Within r²SCAN, tetragonal EuLa2S4 (space group I-42d) (remark: the magnetic order is undecided) is found to have a net magnetic moment of 1.00 μB per atom.

Rb2PbF6 (space group P-3m1) was studied in r²SCAN, where its density equals 5.20 g/cm³, its energy above competing phases equals -56 meV/atom and its cohesive energy equals 3.70 eV/atom.

cubic Br4Ge (space group I-43m) was studied in rev-vdW-DF2, where its theoretical band gap equals 2.51 eV.

Within r2SCANh, orthorhombic Li3NaO4Ti (space group I222) is found to have a theoretical least direct gap of 6.42 eV, a density of 2.56 g/cm³ and an energy above competing phases of 96 meV/atom.

orthorhombic AsCoZr (space group Pnma) was studied in LDA, where its net magnetic moment equals 0.00 μB per atom.

Within r2SCAN+rVV10, monoclinic O4ReTl (space group C2/m) is found to have a volume of 17.1 Å³ per atom. As measured, O4ReTl (P21/c) has a volume of 18.22 Å³/atom (diffraction).

Within r2SCAN+rVV10, trigonal Cl6NbTl2V (space group P-3m1) is found to have a theoretical least direct gap of 1.35 eV.

LiVH4 (space group P4/mmm) (no spin) was studied in r²SCAN, where its formation energy equals -0.21 eV per atom.

orthorhombic B2PrRh2 (space group Fddd) (NSP calculation) was studied in PBE, where its formation energy equals -0.65 eV per atom.

Within r²SCAN, cubic Cs2CuI6Rh (space group Fm-3m) is found to have a net magnetic moment of 0.00 μB per atom.

Within r²SCAN, tetragonal BeOsRhSi (space group I4/mmm) is found to have a formation energy of -0.58 eV per atom.

Within the RPA on formation and cohesion (on PBEsol's orbitals), C15 Al2Y is found to have a formation energy by the RPA of -0.60 eV per atom and a cohesive energy by the RPA of 4.08 eV per atom. In the lab, Al2Y (Fd-3m) shows a formation enthalpy of -151 kJ/mol (298 K).